DFT results

GdPd₆Tl in Fm3̄m / r2SCAN / maximum local magnetic moment: 7.01 μ_B / saturation magnetic polarisation Js: 0.61 T / absolute DOS spin polarization at EF: 6 % / lowest energy among non-FM spin configurations, referenced to FM: 6 meV per magnetic atom
UAuSi in P63/mmc / PBE / maximum local magnetic moment: 2.29 μ_B / saturation magnetic polarisation Js: 0.00 T / absolute DOS spin polarization at EF: 0.0 % / lowest energy among non-FM spin configurations, referenced to FM: -10.7 meV per magnetic atom
K₄MnPtS₄ in C2/c / r2SCAN / maximum local magnetic moment: 4.12 μ_B / saturation magnetic polarisation Js: 0.00 T / lowest energy among non-FM spin configurations, referenced to FM: -2.4 meV per magnetic atom
EuCuAs in I4₁md / PBE / maximum local magnetic moment: 6.75 μ_B / saturation magnetic polarisation Js: 1.28 T / absolute DOS spin polarization at EF: 100 % / lowest energy among non-FM spin configurations, referenced to FM: 25 meV per magnetic atom [experiment: EuCuAs (hexagonal BeZrSi-type, P63/mmc): ordered moment 6.95 μB (for Eu, 1.5 K, powder neutron diffraction), saturation moment per atom 2.353 μB (single crystal, in a saturating field, 2 K, magnetometry)]
MgFeAs in Pnma / r2SCAN / maximum local magnetic moment: 2.78 μ_B / saturation magnetic polarisation Js: 0.00 T / absolute DOS spin polarization at EF: 0.0 % / lowest energy among non-FM spin configurations, referenced to FM: -37 meV per magnetic atom
ScMnRh₂ in Fm3̄m / r²SCAN+rVV10 / maximum local magnetic moment: 3.93 μ_B / saturation magnetic polarisation Js: 0.86 T / absolute DOS spin polarization at EF: 49 % / lowest energy among non-FM spin configurations, referenced to FM: 33.4 meV per magnetic atom
KYCo₂O₆ in P4/mmm / r2SCAN / maximum local magnetic moment: 1.85 μ_B / saturation magnetic polarisation Js: 0.53 T / absolute DOS spin polarization at EF: 41 % / lowest energy among non-FM spin configurations, referenced to FM: 52 meV per magnetic atom
Li₂Ru in Ibam / r²SCAN+rVV10 / maximum local magnetic moment: 0.57 μ_B / saturation magnetic polarisation Js: 0.00 T / absolute DOS spin polarization at EF: 0.0 % / lowest energy among non-FM spin configurations, referenced to FM: -6.2 meV per magnetic atom